Compound; Space group; System; Method; Result; experiment
zinc-blende CdTe; F-43m; -; r2SCAN+rVV10; "binding energy of a hydrogen-like donor 11.8 meV; orbital radius of a hydrogen-like donor 58.5 Å; static permittivity that screens a point charge 10.4"; -
Pd2AuGe; Pnma; -; r²SCAN; volume 16.1 Å³/atom; -
AuIn26As26I; R3m; -; HSEsol; "density 5.78 g/cm³; energy above competing phases 26 meV/atom"; -
K2MgP2S6; P21/c; -; DD-r2SCANH; computed band gap 5.31 eV; -
ordered ZnSn0.5Si0.5N2; Pmn21; (010) surface, slab: large; learned potential, on a structure that it relaxed and DFT didn't; "adsorption energy of O by a learned potential, on a structure that it relaxed and DFT didn't 2.60 eV; adsorption energy of S by a learned potential, on a structure that it relaxed and DFT didn't 0.14 eV; adsorption energy of O less that of S by a learned potential, on a structure that it relaxed and DFT didn't 2.46 eV"; -
ThCr2Si2-type LaIr2Si2; -; -; r2SCAN+rVV10; bulk modulus 162 GPa; -
Ir2AgP2Br; I4/mmm; -; r²SCAN; "density 8.80 g/cm³; energy above competing phases 104 meV/atom; cohesive energy 4.69 eV/atom; states at Fermi level 0.30 per eV per atom"; -
InGaSe3; P3m1; -; r2SCAN+rVV10; "density 5.53 g/cm³; cohesive energy 3.43 eV/atom"; -
CaCoSi; P4/nmm; elements: metals; r²SCAN; energy of the cheapest swap of two unlike atoms 2.69 eV; -
CsSc2PaS4; P-6m2; -; r²SCAN; "density 5.39 g/cm³; energy above competing phases 42 meV/atom; cohesive energy 5.27 eV/atom; states at Fermi level 0.71 per eV per atom"; -
RbFeO3; Pnma; -; r²SCAN; formation energy -1.40 eV/atom; -
Sr3Bi4O9; P1; -; r2SCAN+rVV10; volume 18.4 Å³/atom; -
LaNi2Ru3; P6/mmm; (10-11) surface; r²SCAN; surface energy 1.97 J/m2; -
Eu4ZrN4; R-3m; -; r²SCAN; "shear modulus 25 GPa; Young's modulus 66 GPa"; -
GeSi11C12; P31m; -; r²SCAN; volume 10.5 Å³/atom; -
GeSe; Cmcm; (010) surface; r2SCAN+D4; work function 4.76 eV; GeSe (Pnma): work function 5.27 eV (photoemission)
AlTaO4; P3121; -; an optimally tuned hybrid (PBE-based); "tuned share of exact exchange at short range 32.5 %; spread of the Wannier function that it's tuned on 1.10 Å²"; -
ordered Ba0.25Sr1.75InO3Cl; Cm; -; r2SCAN+rVV10; "binding energy of a hydrogen-like donor 39.19 meV; orbital radius of a hydrogen-like donor 12.8 Å; static permittivity that screens a point charge 14.5"; -
Ti7Ge16OsO48; P2; -; HSE06; computed band gap 2.07 eV; -
YNiPb3; I4/mmm; -; r²SCAN; volume 25.6 Å³/atom; -
Heusler YAu2In; Fm-3m; -; r²SCAN; volume 21.0 Å³/atom; volume 20.58 Å³/atom (diffraction)
ZnGa2GeAs4; I-42m; -; r2SCAN+rVV10; "density 5.35 g/cm³; energy above competing phases 2 meV/atom; cohesive energy 3.33 eV/atom"; -
Tm6C3Te2; C2/m; -; r2SCAN+rVV10; formation energy -0.96 eV/atom; -
BaO; P63/mmc; -; PBEsol; computed band gap 2.28 eV; BaO (rocksalt, Fm-3m): band gap 4.0 eV